First-principles data

With G0W0+BSE, we obtain for MgN₄Si₂Zn in No. 82 a refractive index at 589 nm with excitons of 2.242. With HSE06+BSE, we obtain for Zr2N2O in I4/mmm a refractive index at 589 nm with excitons of 2.598. With HSE06+BSE, we obtain for Ba₃F₈Ra in No. 221 a refractive index at 589 nm with excitons of 1.603. Experimentally, Sc2Ge2O7 (C2/m) has a refractive index of 1.847. Calculations on Sc2Ge2O7 in P21/c with HSE06+BSE yield a refractive index at 589 nm with excitons of 1.962. With HSE06+BSE, we obtain for Al₂BaS₄ in No. 125 a refractive index at 589 nm with excitons of 2.250. Calculations on C₃GaGe₂NSi in No. 6 with HSE06+BSE yield a refractive index at 589 nm with excitons of 2.768. With HSE06+BSE, we obtain for Ge₂O₅Zn in No. 15 a refractive index at 589 nm with excitons of 1.905. Calculations on AuBO₂ in No. 15 with HSE06+BSE yield a refractive index at 589 nm with excitons of 2.194. Experiment gives AlLaO3 (phase not stated) a refractive index of 4.98 (at 299792 nm, at 1 THz). Calculations on cubic perovskite AlLaO₃ with HSE06+BSE yield a refractive index at 589 nm with excitons of 2.156. Calculations on Ca₂Mg₃O₆Sr in No. 12 with HSE06+BSE yield a refractive index at 589 nm with excitons of 1.973. In the lab, Mg2GeO4 (Fd-3m) shows a refractive index of 1.769 (powder, at 589 nm, grain immersion in white light). Calculations on Mg2GeO4 in Fd-3m with HSE06+BSE yield a refractive index at 589 nm with excitons of 1.838. With HSE06+BSE, we obtain for O₈Sb₂SrZr in No. 65 a refractive index at 589 nm with excitons of 2.133. Calculations on Nb2SbO7F in Cmmm with HSE06+BSE yield a refractive index at 589 nm with excitons of 2.352. With G0W0+BSE, we obtain for AlGa₂Li₃O₆ in No. 12 a refractive index at 589 nm with excitons of 1.873.